Calculated properties

Mg1 O3 Zn2 [#119], -2% biaxial strain in the (001) plane
functional: HSE06
calculated bandgap energy: 3.15 eV
measured: Mg1 O3 Zn2 (alloy, P63mc): band gap = 3.99 eV (film, optical transmission)

Ti2Rh [I4/mmm], -3% uniaxial strain along [001]
functional: HSE06
calculated bandgap energy: 0.00 eV
measured: unstrained Ti2Rh (phase not stated): band gap = 0 eV (a metal, no gap)

Ca2PtAuP2 [Amm2]
functional: HSEsol
calculated bandgap energy: 0.00 eV

Al1 As2 Ga1 [#156], +1% biaxial strain in the (0001) plane
functional: optPBE-vdW
calculated bandgap energy: 0.41 eV

Sb1 Sc3 Te2 [#71]
functional: OFR2
calculated bandgap energy: 0.00 eV

Ag1 Al1 Cl6 Rb2 [#225]
functional: HSE06
calculated bandgap energy: 3.73 eV

Mo1 Rh6 Ta1 [#187]
functional: SCAN
calculated bandgap energy: 0.00 eV

nitrogen (N) [#194], +1.5% uniaxial strain along [11-20]
functional: rev-vdW-DF2
calculated bandgap energy: 6.88 eV
measured: N2 (Pa-3): optical gap = 8.5 eV (film, 6 K, VUV absorption)

Li1 S1 Se1 Y1 [#160]
functional: GW (G0W0@r2SCAN)
calculated bandgap energy: 3.15 eV

silver aluminum selenide (AgAlSe$_2$) [#166]
functional: HSE06
calculated bandgap energy: 1.80 eV
measured: AgAlSe2 (I-42d): band gap = 2.55 eV

Sc3C [R-3m]
functional: r²SCAN
calculated bandgap energy: 0.00 eV

Mo2 Nb1 Si6 [#21], +1% biaxial strain in the (001) plane
functional: r2SCAN+rVV10
calculated bandgap energy: 0.00 eV